{"formula": "Se1 Te1 Zr1", "sg": "C2/m", "case": "under uniaxial strain of +1.6% in the [100] direction", "xc": "HSE06", "remark": "doubtful", "calculated smallest direct gap [eV]": 0.429}
{"formula": "nitrogen (N)", "sg": "P6_3/mmc", "lab value": "N2 (Pa-3): optical gap 8.5 eV (film, 6 K, VUV absorption)", "xc": "DD-PBE0", "calculated smallest direct gap [eV]": 14.57}
{"formula": "Al2 Ga1 N1 P2", "sg": "Imm2", "case": "at 1.5 GPa", "xc": "HSE06", "calculated smallest direct gap [eV]": 1.419}
{"formula": "KRbNaInF6", "sg": "F-43m", "xc": "TM", "calculated smallest direct gap [eV]": 5.559}
{"formula": "Ca4 O1 S3", "sg": "Pmn2_1", "case": "strained +2.4% in shear between [100] and [010]", "xc": "PBEsol", "calculated smallest direct gap [eV]": 2.811}
{"formula": "ScSbO4", "sg": "Cmmm", "case": "-2% biaxial strain in the (010) plane", "xc": "HSE06", "calculated smallest direct gap [eV]": 3.844}
{"formula": "LiIrO2", "sg": "R-3m", "xc": "r2SCAN+D3(BJ)", "calculated smallest direct gap [eV]": 2.265}
{"formula": "As1 Ga3 P2", "sg": "P3m1", "case": "(0001) plane strained biaxially by -3%", "xc": "r2SCAN", "calculated smallest direct gap [eV]": 1.809}
{"formula": "rubidium carbodiimide (Rb2CN2)", "sg": "C2/m", "xc": "HSE06", "calculated smallest direct gap [eV]": 4.175}
{"formula": "Cd1 Mg1 P4 Pb2", "sg": "I-4", "xc": "HSEsol+SOC", "calculated smallest direct gap [eV]": 0.520}
{"formula": "Cd3HgS3Te", "sg": "R3m", "xc": "HSE06", "calculated smallest direct gap [eV]": 1.191}
{"formula": "Al2 Ba1 O7 Sb2", "sg": "R32", "case": "under uniaxial strain of -2.4% in the [11-20] direction", "xc": "r2SCAN", "calculated smallest direct gap [eV]": 3.936}
{"formula": "Al2 In3 N8 Sc3", "sg": "P2/m", "case": "uniaxially strained by -3% along [010], zero transverse strain", "xc": "CAM-B3LYP", "calculated smallest direct gap [eV]": 6.499}
{"formula": "CaNbSbO6", "sg": "Cm", "xc": "HSE06", "calculated smallest direct gap [eV]": 4.660}
{"formula": "LiO", "sg": "P42/mnm", "case": "-1.6% uniaxial strain along [100]", "lab value": "unstrained LiO (P63/mmc): optical gap 3.0 eV (powder, 295 K, UV/Vis diffuse reflectance)", "xc": "HSE06", "calculated smallest direct gap [eV]": 5.951, "energy relative to the unstrained cell [meV/atom]": 0.094, "uniaxial stress, positive in tension [GPa]": -0.177}
{"formula": "titanium nitride bromide (TiNBr)", "sg": "R-3m", "case": "uniaxially strained by -3% along [11-20], zero transverse strain", "xc": "HSE06+D3(BJ)", "calculated smallest direct gap [eV]": 2.135, "energy relative to the unstrained cell [meV/atom]": 8.902, "uniaxial stress, positive in tension [GPa]": -6.442}
{"formula": "ScWN3", "sg": "Pmc21", "xc": "HISS", "calculated smallest direct gap [eV]": 3.429}
{"formula": "As4 Cd1 Hg1 Sr4", "sg": "Cm", "case": "(001) plane strained biaxially by +1%", "xc": "r2SCAN", "calculated smallest direct gap [eV]": 0.588}
{"formula": "Ge3 Si1", "sg": "R3m", "case": "(0001) plane strained biaxially by +2%", "xc": "HSE06", "calculated smallest direct gap [eV]": 0.633, "energy relative to the unstrained cell [meV/atom]": 10.38, "mean in-plane stress, positive in tension [GPa]": 3.733}
{"formula": "Bi1 Cu1 Rb2", "sg": "Cmcm", "xc": "TASK", "calculated smallest direct gap [eV]": 2.071}
{"formula": "Ag2 Ba2 La2 S5 Se1", "sg": "Cm", "xc": "MS1", "calculated smallest direct gap [eV]": 1.603}
{"formula": "Sc2InGa3N6", "sg": "P-3m1", "xc": "GAM", "calculated smallest direct gap [eV]": 1.598}
{"formula": "NiAs-type barium monoxide", "case": "(11-20) plane strained biaxially by -3%", "lab value": "unstrained BaO (NaCl type, Fm-3m): smallest direct gap 3.98 eV (single crystal, 2 K, direct gap at X point)", "xc": "HSE06", "calculated smallest direct gap [eV]": 3.769, "energy relative to the unstrained cell [meV/atom]": 15.61, "mean in-plane stress, positive in tension [GPa]": -4.068}
{"formula": "Bi1 Se6 Y3", "sg": "Pm", "xc": "r2SCAN+D3(BJ)", "calculated smallest direct gap [eV]": 1.900}
{"formula": "Ga1 In1 P3 Sc1", "sg": "P6_3mc", "case": "fixed InGaAlP3 cell", "xc": "HSE12", "calculated smallest direct gap [eV]": 2.172}
{"formula": "Cd3 Mg3 S2 Se4", "sg": "P3m1", "xc": "HSE06", "calculated smallest direct gap [eV]": 2.289}
{"formula": "Br2 I3 In1 K4", "sg": "C2/m", "case": "under uniaxial strain of +2% in the [010] direction", "xc": "HSE06", "calculated smallest direct gap [eV]": 3.435}
{"formula": "Hf3 O8 Ti1", "sg": "P-43m", "xc": "LDA", "calculated smallest direct gap [eV]": 3.453}
{"formula": "Ge1 Pt3 Si2 Ti1 Zr2", "sg": "Imm2", "xc": "PBEsol", "calculated smallest direct gap [eV]": 1.426}
{"formula": "Al1 N2 Sc1", "sg": "R-3m", "case": "under uniaxial strain of -1.6% in the [11-20] direction", "xc": "r2SCANh", "calculated smallest direct gap [eV]": 3.735}
{"formula": "Zr3GeO8", "sg": "I-42m", "case": "+1% biaxial strain in the (110) plane", "xc": "HSE12s", "calculated smallest direct gap [eV]": 6.242}
{"formula": "antiperovskite rubidium auride oxide", "sg": "Pm-3m", "xc": "HSE06", "calculated smallest direct gap [eV]": 1.144}